CaLa₂YRu (P4/mmm) | TM | DOS within ~0.2 eV of E_F 1.085 states/eV per atom
W₃Fe (Cmmm) | DFT-HSE06 | calculated VBM–CBM gap 0.00 eV
CrB-type scandium monosilicide, -1% [010] uniaxial strain | DFT (LDA) | lowest zone-center optical phonon frequency (negative if imaginary) 193.0 cm-1
LiCa₄B₃N₆ (Im3̄m) | DFT-r2SCAN (remark: without LO-TO splitting) | ω_max(Γ) 1763 cm-1
LaCoH₆ (R3̄m), -0.5% equibiaxial strain in (0001) | DFT (LDA) | lowest zone-center optical phonon frequency (negative if imaginary) 109.6 cm-1 | ⟨ε_∞⟩ 8.770 | mean long-wavelength refractive index 2.962 | extraordinary minus ordinary refractive index 0.045
ZrNi₂As₂ (P3̄m1) | PET-OMat-S (machine-learned potential) | atomic volume 16.3 Å³/atom
barium aluminum tantalate (Ba₂AlTaO₆) (Fm3̄m) | SevenNet-0 (machine-learned potential) | atomic volume 13.1 Å³/atom
ScLa (P6̄m2) | rSCAN | DOS within ~0.2 eV of E_F 1.879 states/eV per atom | mean Fermi velocity ⟨v_F⟩ 2.466 10⁵ m/s
silicon ditelluride (SiTe₂) (I4̄2d), -1.6% [001] uniaxial strain | DFT (LDA) (remark: doubtful: it relaxed to a cell whose proportions differ from the given one's by over 8%) | calculated VBM–CBM gap 0.51 eV
ordered In₀.₄Ga₀.₂Al₀.₄As (Imm2) | GW (G0W0 from PBEsol) | calculated minimum direct band gap 1.270 eV
ZnHfO₃ (R3c) | DFT-PBEsol | static dielectric constant ε_0 30.0
In3GaSe3S (R3m), +1.5% shear strain between [1-100] and [0001] | rev-vdW-DF2 | total energy per atom referenced to zero strain 0.157 meV atom⁻¹ | stress in shear 0.125 GPa
Ti3InB (Pm-3m) | DFT-PBEsol | DOS within ~0.2 eV of E_F 0.707 states/eV per atom | G_Hill 99.48 GPa | Young's modulus E in the Hill approximation 239.6 GPa | elastic stiffness c11 310.7 GPa | elastic stiffness c12 47.29 GPa | elastic stiffness c44 82.34 GPa
BeGeN2 (I-42d), +0.8% biaxial strain in the (001) plane | GLLB-SC | calculated minimum direct band gap 5.170 eV; vs experiment: unstrained BeGeN2 (Pmc21): band gap = 4.9 eV (powder, diffuse reflectance)
ordered LaCr₂Si₁.₅Ge₀.₅C (I4mm) | DFT-r2SCAN | DOS within ~0.4 eV of E_F 0.466 states/eV per atom | degree of spin polarisation around E_F 5.35 % | largest atomic spin magnetic moment 1.748 μB
lithium indium sulfide (LiInS₂) (P4̄m2) | r²SCAN+SOC | average electron effective mass 0.25 mₑ
Pb₇Se₄Te₃ (R3m) | DFT-r2SCAN | enthalpy of formation -0.60 eV/atom
Cs₃Ag₂AuCl₆ (C2/m) | DFT-HSE06 | average electron effective mass 0.64 mₑ
pyrite-type SnO2 (Pa-3), +0.75% shear strain between [110] and [001] | DFT-HSE06 | lowest zone-center optical phonon frequency (negative if imaginary) 114.2 cm-1
Zr₂VAl₃ (R3̄m) | DFT-HSE06 | DOS within ~0.2 eV of E_F 0.415 states/eV per atom | degree of spin polarisation around E_F 12.65 % | largest atomic spin magnetic moment 2.015 μB
La3AuGa2 (P4/mmm), -2.25% biaxial strain in the (001) plane, other dimensions held | DFT-PBEsol | DOS within ~0.2 eV of E_F 0.821 states/eV per atom | total energy per atom referenced to zero strain 11.60 meV atom⁻¹ | direction-averaged in-plane stress σ_ip (positive for tension) -3.381 GPa
TaTiMo₂P₄ (Amm2) | AM05 | enthalpy of formation -0.93 eV/atom
BaCaAlAu₂ (I4̄m2) | DFT-PBEsol | atomic volume 25.6 Å³/atom
Ta₂Ru₃In (P4/mmm) | PET-MAD-S 1.6 (machine-learned potential) | atomic volume 16.2 Å³/atom